DFT results

| Compound | Space group | System | experiment | Method | Mean atomic volume [A^3/atom] |
|---|---|---|---|---|---|
| tetragonal CaPdRuGe₂ | I4̄m2, #119 | - | - | PBEsol | 17.8 |
| rhombohedral ordered Al₀.₂₅Sc₀.₂₅In₀.₅N | R3̄m, #166 | - | - | PBEsol | 11.2 |
| tetragonal NbVO₅ | P4/nmm, #129 | - | - | CHGNet 0.3.0 (machine-learned potential) | 14.2 |
| hexagonal MoN₂ | P6₃/mmc, #194 | +2.4% uniaxial strain along [1-100] | - | r2SCAN | 9.6 |
| ZrPt2 | I4/mmm | - | - | PBEsol | 17.1 |
| 2H-SnS₂ | - | -4.5% biaxial strain in the (0001) plane | - | rev-vdW-DF2 | 21.8 |
| Zr3TaC | Pm-3m | - | - | r2SCAN | 18.9 |
| Y2O | P63mc | - | - | PBEsol | 19.9 |
| Si7C | I-42m | at 2.5 GPa | - | r2SCAN | 16.8 |
| double perovskite Ba₂MgMoO₆ | - | - | - | r2SCAN | 13.3 |
| ScSb | P63/mmc | at 1 GPa | ScSb (Fm-3m) at ambient pressure: volume 25.14 Å³/atom (diffraction) | HSE06 | 25.5 |
| CdMgS2 | R3m | - | - | AM05+U | 23.9 |